{"formula": "TiGaCr3Se8", "sg": "R3m", "case": "↑↑ spin arrangement", "xc": "M06-SX", "largest spin moment on one atom [μB]": 3.257}
{"formula": "NpB6", "sg": "P4/mmm", "xc": "PBEsol+SOC", "largest spin moment on one atom [μB]": 3.355, "largest orbital moment on one atom, in size [μB]": 2.834}
{"formula": "MoRuIrO6", "sg": "P-3m1", "case": "P-3m1 order with 33% unlike pairs", "xc": "HSE06", "remark": "not the ground state", "largest spin moment on one atom [μB]": 1.794}
{"formula": "Sn2VTiS8", "sg": "P2/m", "case": "under biaxial strain of +2% in the (001) plane, other dimensions fixed", "xc": "HSE06+D3(BJ)", "largest spin moment on one atom [μB]": 1.069}
{"formula": "BaSrScFeO6", "sg": "F-43m", "case": "on the lattice of BaSrLaFeO6", "xc": "r2SCAN", "largest spin moment on one atom [μB]": 2.732}
{"formula": "CrSrO2", "sg": "P4/mmm", "case": "(100) biaxial strain, ε = +1%", "xc": "optPBE-vdW", "largest spin moment on one atom [μB]": 3.072, "energy relative to the unstrained cell [meV/atom]": 1.716, "mean in-plane stress, positive in tension [GPa]": 2.174}
{"formula": "Pd4Fe", "sg": "I4/m", "case": "collinear up-up-down state", "xc": "PBEsol", "largest spin moment on one atom [μB]": 3.235, "energy relative to the parallel start [meV per Fe atom]": 60.19, "density of states within about 0.4 eV of the Fermi level [states/eV per atom]": 1.150, "spin polarisation near the Fermi level [%]": -8.05}
{"formula": "CsTmS2", "sg": "R-3m", "case": "+1% biaxial strain in the (0001) plane", "xc": "r2SCANh", "largest spin moment on one atom [μB]": 1.825}
{"formula": "MoV2S6", "sg": "P-6m2", "xc": "sX-LDA", "largest spin moment on one atom [μB]": 1.607}
{"formula": "MnAl2TiO6", "sg": "R3", "case": "-0.5% biaxial strain in the (0001) plane", "xc": "r2SCAN+rVV10", "remark": "not the ground state", "largest spin moment on one atom [μB]": 4.193, "energy relative to the unstrained cell [meV/atom]": 0.748, "mean in-plane stress, positive in tension [GPa]": -2.552}
{"formula": "Na2MnSnTe4", "sg": "P-4", "xc": "HSE06", "largest spin moment on one atom [μB]": 4.392, "median energy of the optical transitions [eV]": 4.215}
{"formula": "C10H14N4NiO10", "sg": "P-1", "xc": "HSEsol", "largest spin moment on one atom [μB]": 1.748}
{"formula": "MnMg2Se3", "sg": "Imm2", "case": "collinear up-up-down state", "xc": "PBEsol", "largest spin moment on one atom [μB]": 4.207, "energy relative to the parallel start [meV per Mn atom]": -50.75}
{"formula": "LuVPO", "sg": "Pmma", "case": "on the lattice of LuVAsO", "xc": "HSE06", "largest spin moment on one atom [μB]": 2.193}
{"formula": "perovskite yttrium orthochromite", "case": "+1.6% uniaxial deformation along [100], cell otherwise fixed", "xc": "HSE06", "remark": "not the ground state", "largest spin moment on one atom [μB]": 2.847, "measured": "unstrained YCrO3 (Pnma): ordered moment = 2.96 μB (for Cr, 4.2 K)"}
{"formula": "copper(I) ferrite", "sg": "C2/m", "xc": "HSEsol", "largest spin moment on one atom [μB]": 4.175, "measured": "ordered moment = 4.17 μB (for Fe, 4 K, neutron powder diffraction)"}
{"formula": "NiCo2Ca2Ge2", "sg": "Pmma", "xc": "PBE", "largest spin moment on one atom [μB]": 0.170}
{"formula": "FeCSi", "sg": "C2/m", "case": "spins alternating (010) planes", "xc": "TM", "largest spin moment on one atom [μB]": 0.631}
{"formula": "Bi2NiO6", "sg": "P4_2/mnm", "case": "FM ordering", "xc": "HSE06", "largest spin moment on one atom [μB]": 1.703}
{"formula": "MnSrCl4", "sg": "P2/m", "xc": "MGGAC", "largest spin moment on one atom [μB]": 4.605}
{"formula": "MnK2GeF6", "sg": "R-3", "xc": "mBJ", "largest spin moment on one atom [μB]": 4.624}
{"formula": "HfFeCd4", "sg": "F-43m", "xc": "HISS", "remark": "not the ground state", "largest spin moment on one atom [μB]": 3.259}
{"formula": "chromium dichloride", "sg": "P2_1", "xc": "HSE06", "largest spin moment on one atom [μB]": 3.599, "measured": "CrCl2 (Pnnm): ordered moment = 3.68 μB (for Cr, 4.2 K)"}
{"formula": "Y2CoMoO6", "sg": "R-3", "xc": "WC", "remark": "not the ground state", "largest spin moment on one atom [μB]": 1.899}